First-principles data

Calculations on Hg1 Mg3 S1 Se3 (space group Pm) with LDA yield a calculated direct band gap of 1.099 eV.
Calculations on C1 V2 (space group P-3m1) with SevenNet-0 (machine-learned potential) yield a Voigt–Reuss–Hill shear modulus of 76.03 GPa, a Young's modulus E in the Hill approximation of 203.8 GPa, an elastic constant C11 of 315.9 GPa, an elastic constant C12 of 133.7 GPa, an elastic constant C13 of 172.2 GPa and an elastic constant C33 of 328.4 GPa.
Calculations on Ni5 Pd1 Se2 Te6 (space group R3m) with r2SCAN yield a lattice parameter along the a axis of 7.429 Å, a c-axis lattice parameter of 18.60 Å, a volumetric mass density of 7.416 g/cm^3, a mean distance to the closest neighbouring atom of 2.465 Å, a shortest Ni–X distance (X in the first shell) of 2.342 Å and a distance from Ni to its farthest first-shell neighbor of 2.591 Å.
Calculations on a two-dimensional crystal of chromium(III) oxychloride (uniaxial strain of -0.5% in the sheet plane, transverse to the shortest primitive vector) with PBEsol+U yield a maximum spin magnetic moment on a single atom of 3.055 μB, an energy relative to the unstrained structure of 0.351 meV per atom and a uniaxial stress (tension positive) of -0.929 N/m.
With PBEsol, we obtain for Mg2 Se3 Te2 Zn3 (space group R3m) (external pressure of 1 GPa) an electron effective mass of 0.11 m0.
With PBEsol, we obtain for Au1 Cu1 In6 Pd8 (space group I4/mmm) (uniaxial strain ∥ [100]: -1%) a volume per atom of 16.4 Å3/atom.
With SevenNet-l3i5 (machine-learned potential), we obtain for Mn2 Mo3 (space group P4/mmm) an elastic constant C44 of 108.2 GPa, a polycrystalline Poisson's ratio ν (Hill average) of 0.325, an aggregate compressional wave velocity VP of 5.576 km s⁻¹, a speed of sound (shear waves, polycrystal) of 2.841 km s⁻¹ and a Debye temperature ΘD from the average sound velocity of 394.6 K.
Measurements on ZrO2 (Fm-3m) find a volume of 11.34 Å³/atom (diffraction). Calculations on cubic zirconia (space group Fm-3m) with rVV10+U yield a volume per atom of 11.3 Å3/atom.
Calculations on F12 Fe1 Mn3 Sn2 (space group C2) with PBEsol yield a total magnetic moment per atom of 1.06 Bohr magnetons per atom.
Calculations on As1 In1 S2 (space group C2/m) with PET-OMat-S (machine-learned potential) yield a volume per atom of 26.3 Å3/atom.
With LDA, we obtain for La1 N2 (space group Fm-3m) a volume per atom of 15.5 Å3/atom.
With r2SCAN, we obtain for Ba4PTe2Br (space group I4/mmm) a Debye temperature ΘD from the average sound velocity of 183.5 K.